Simulation summary

Q: What does r²SCAN give for MoAs2 [C2/m] (at 10 gigapascals)?
A: The volume is 16 Å³/atom.
Experiment gives MoAs2 (C2) at ambient pressure a volume of 16.77 Å³/atom (diffraction).

Q: What does GAM give for chalcopyrite CdGeAs2 [I-42d] (-1.5% strain applied along the [110] axis)?
A: The volume is 27 Å³/atom.